DFT results

revM11 predicts that trigonal BaCa2As2 in P-3m1 has a theoretical smallest direct gap of 6.779 eV.
GW (G0W0 from r²SCAN) gives LiAlO2 in I41/amd a theoretical smallest direct gap of 9.590 eV.
RS-DDH gives orthorhombic BaSrO4 in Cmmm ((100)-plane biaxial strain: +1%, cell clamped out of plane) a theoretical smallest direct gap of 5.504 eV.
TASK predicts that TiSi2C3 in P3m1 (at 15 GPa) has a theoretical smallest direct gap of 1.539 eV.
mTASK predicts that Bi2OS2 in Ibam (+4.5% shear strain between [100] and [001]) has a theoretical smallest direct gap of 2.625 eV. Experimentally, Bi2OS2 (P4/nmm) has an optical gap of 0.99 eV (from a Tauc plot that assumes a direct transition, at an unstated temperature, by diffuse reflectance, on a powder).
hybrid DFT (HSE06) predicts that Sn4SSeTe2 in R3m (+3.6% biaxial strain in the (11-20) plane) (remark: doubtful: the cells may differ in a second way, such as a distortion that only some of them made, so their differences needn't come from the stated change) has a theoretical smallest direct gap of 0.544 eV.
GLLB-SC predicts that orthorhombic BaSi2 (biaxially strained by +1.6% in the (010) plane) has a theoretical smallest direct gap of 1.899 eV. Experiment gives BaSi2 (Pnma) a smallest direct gap of 1.39 eV (film, 500 nm, 295 K, direct absorption edge from photocurrent spectrum).
optB86b-vdW gives trigonal CsLiZnTe2 in P3m1 a theoretical smallest direct gap of 0.722 eV.
AM05 gives RbO2Cl in Cmcm a theoretical smallest direct gap of 2.976 eV.
OFR2 predicts that tetragonal HfSiO4 in I4_1/amd (biaxially strained by -1% in the (100) plane) has a theoretical smallest direct gap of 5.935 eV.
hybrid DFT (HSE06) gives SnGe6Si in I-4 a theoretical smallest direct gap of 0.735 eV.
hybrid DFT (HSE06) gives orthorhombic GeSi3 in Pmma (+2% strain along [100], no Poisson relaxation) a theoretical smallest direct gap of 1.006 eV.
PBE0 gives rhombohedral CaSn2Br6 in R-3m a theoretical smallest direct gap of 3.609 eV.
hybrid DFT (HSE06) gives monoclinic Al2Ga2S5Se in C2 a theoretical smallest direct gap of 2.328 eV.
HSE06+D3(BJ) gives monoclinic BiSbTe3 in P2/m (at 0.5 gigapascals) a theoretical smallest direct gap of 0.354 eV.
HISS gives rhombohedral KNa2BiBr6 in R3 a theoretical smallest direct gap of 4.930 eV, a GH of 5.75 GPa, a VRH Young's modulus of 15.31 GPa, an elastic stiffness constant C11 of 22.81 GPa, an elastic stiffness constant C12 of 12.71 GPa and an elastic stiffness constant C13 of 11.19 GPa.
PBE0 predicts that trigonal Mg2Zn4Se3Te3 in P3m1 (lattice parameters set to Cd2Zn4Se3Te3 values) has a theoretical smallest direct gap of 2.190 eV.
DFT (PBEsol) predicts that triclinic CsH2N in P1 has a theoretical smallest direct gap of 1.982 eV.
hybrid DFT (HSE06) gives monoclinic Y2O3 in C2/m a theoretical smallest direct gap of 5.822 eV. Experiment gives Y2O3 (Ia-3) a band gap of 5.6 eV (approximate value).
hybrid DFT (HSE06) predicts that rhombohedral ScIn2GaN4 in R3m has a theoretical smallest direct gap of 2.473 eV.
DFT (r2SCAN) gives monoclinic SrCaAg4S4 in C2/m a theoretical smallest direct gap of 1.228 eV.
DFT-LDA gives tetragonal AgCuAl2Te4 in I-42m a theoretical smallest direct gap of 0.619 eV.
hybrid DFT (HSE06) gives monoclinic Sn2GeSi5 in Pm a theoretical smallest direct gap of 0.453 eV.
HISS+SOC gives tetragonal AgBiOTe in P4/nmm a theoretical smallest direct gap of 0.674 eV.